HSE06+D3 run on ZrAs₂O₆F₂ (P3̄m1), P = 8 GPa finished: calculated VBM–CBM gap = 5.7 eV
PBEsol+DMFT run on Mo₂IrSi₃ (P4/mmm) finished: calculated VBM–CBM gap = 0.0 eV
r2SCAN+D3(BJ) run on CaLaAsSe (R3m) (remark: without LO-TO splitting) finished: highest phonon wavenumber at q = 0 (without LO–TO splitting) = 218 1/cm
PET-OMat-S (machine-learned potential) run on SnNb₂GaSb₂ (P4̄m2) finished: bulk modulus K = 109 GPa
rVV10 run on Na₂RuCl₆ (R3̄), keeping the Na₂RuBr₆ lattice finished: mean density of states in a window of roughly ±0.2 eV centred on EF = 0.734 states/eV per atom, spin polarisation near the Fermi level = -100 %, largest atomic spin magnetic moment = 1.391 μB
GGA-PBEsol run on Hf₃ZrSn₂C₂ (P3m1) finished: minimum optical phonon frequency ω_min at the Γ point (imaginary modes negative) = 56.70 1/cm, basal-plane ρe-ph at room temperature = 13.62 micro-ohm cm, ρph(300 K) along c = 32.43 micro-ohm cm, EPC constant λ = 0.450, electron mean free path at room temperature = 9.511 nm
GGA-PBEsol run on CsCl-type RuZr finished: atomic volume = 17 Å³/atom; vs observed: volume 17.21 Å³/atom (diffraction)
DFT-LDA run on Sr₂IrZn (Cm) finished: atomic volume = 30 Å³/atom
GGA-PBEsol run on Cs2ThSnS4 (P2/m) finished: elastic-constant Debye temperature TD = 217.0 K
rVV10 run on wolframite-type MgWO4 (P2/c), -1% biaxial strain in the (001) plane finished: calculated smallest direct gap = 3.527 eV; vs observed: unstrained MgWO4 (P2/c): band gap 4.95 eV (77 K, excitation threshold of thermally stimulated luminescence)
GGA-PBEsol run on Li₄AgCl₅ (R3m) finished: minimum optical phonon frequency ω_min at the Γ point (imaginary modes negative) = 20.94 1/cm, direction-averaged optical dielectric constant = 2.807, polarization-averaged long-wavelength refractive index = 1.675, linear birefringence (e-ray index minus o-ray index) = -0.008
MACE-MPA-0 (machine-learned potential) run on Ba₂Pd (I4/mmm), keeping the Sr₂Pd lattice (remark: without LO-TO splitting) finished: highest phonon wavenumber at q = 0 (without LO–TO splitting) = 109 1/cm
SevenNet-0 (machine-learned potential) run on Zn₂Al₃ (R3̄m) (remark: without LO-TO splitting) finished: highest phonon wavenumber at q = 0 (without LO–TO splitting) = 213 1/cm
r2SCAN meta-GGA run on MgBe₂ZnSe₂S₂ (P2) finished: direction-averaged optical dielectric constant = 5.120, polarization-averaged long-wavelength refractive index = 2.263
GGA-PBEsol run on MgCdHgSe₃ (P3m1) (remark: without LO-TO splitting) finished: highest phonon wavenumber at q = 0 (without LO–TO splitting) = 280 1/cm
PET-OMat-S+D3(BJ) (machine-learned potential) run on BaMg₂SeS₂ (Immm) finished: VRH shear modulus G = 30.74 GPa, VRH-averaged elastic modulus E = 77.63 GPa, ν (Hill average) = 0.263, polycrystalline longitudinal sound velocity = 4.980 km/s, polycrystalline transverse sound velocity = 2.826 km/s, elastic-constant Debye temperature TD = 325.9 K